DFT results

AgPd5 (C2/m), +1% biaxial strain in the (001) plane / PET-OMat-S (machine-learned potential) / volume per atom: 16 A^3/atom
In2Sc2YN5 (I4/mmm) / PET-OMat-S (machine-learned potential) / volume per atom: 13 A^3/atom
AgAuZr (I4mm) / MACE-MPA-0 (machine-learned potential) / volume per atom: 19 A^3/atom
CoPt2Ni9 (P-3m1), +0.5% biaxial strain in the (0001) plane / r2SCAN / volume per atom: 12 A^3/atom
AlRu7 (P2/m) / r2SCAN / volume per atom: 14 A^3/atom
Ni2Se3S (Cm) / r²SCAN+D3(BJ) / volume per atom: 17 A^3/atom
IrCr2 (Fd-3m), +0.5% biaxial strain in the (001) plane / TM / volume per atom: 12 A^3/atom
CrTe (I-4m2) / PBEsol (remark: not the ground state) / volume per atom: 25 A^3/atom; vs measured: CrTe (P63/mmc): volume = 21.31 Å³/atom (diffraction)
C16H24I4CuN2 (C2) / r²SCAN+D3(BJ) / volume per atom: 12 A^3/atom
ScNi2Si3 (I4/mmm) / PET-MAD-S 1.6 (machine-learned potential) / volume per atom: 14 A^3/atom
CaPdAgSi2 (I-4m2) / r2SCAN / volume per atom: 18 A^3/atom
chalcopyrite GaCuS2, -0.75% uniaxial strain along [100] / HSE06 / volume per atom: 19 A^3/atom; vs measured: unstrained GaCuS2 (I-42d): volume = 18.72 Å³/atom (diffraction)